Simulation summary

PBEsol run on Ni2MgGe (Fm-3m), on the lattice of Ni2MgSn finished: net magnetization = 0.0 μB per atom
GFN1-xTB (tight binding) run on W2Mo2Se7Te (P3m1) finished: bulk modulus B_0 = 54 GPa
PBEsol run on Ni2PClBr2, sheet finished: lattice constant a = 3.449 Å, b-axis length = 4.653 Å, avg. NN distance r_NN = 2.321 Å, thickness d from the bottommost to the topmost atom = 5.213 Å, minimum first-shell distance around Br = 2.378 Å, distance from bromine to the furthest atom in its first coordination sphere = 2.404 Å
PET-OMAD-S (machine-learned potential) run on BaZrTe3 (Pnma) finished: bulk modulus B_0 = 37 GPa
HSE06@PBE run on GeSi3O8 (C2), +0.8% uniaxial strain along [010] finished: computed band-gap energy = 6.8 eV
PBE run on Cd2HfSnO6 (P4/m) finished: reciprocal of the direction-averaged inverse hole effective mass = 1.706 mₑ
PBEsol run on FeB (iron monoboride) (Pnma), -1% uniaxial strain along [001] finished: average DOS within approximately ±0.2 eV of the Fermi level = 0.783 states/eV per atom, spin polarisation in the vicinity of the Fermi level = -77.90 %, largest atomic spin magnetic moment = 1.157 Bohr magnetons, elastic strain energy = 0.998 meV/atom, axial stress under uniaxial loading (tensile positive) = -4.362 GPa [observed: unstrained FeB (Pnma): ordered moment 1.1 μB (for Fe, 4 K, magnetisation)]
PBE run on Sr2PtTeO6 (I4/m), at 2 GPa finished: volume = 14 Å^3/atom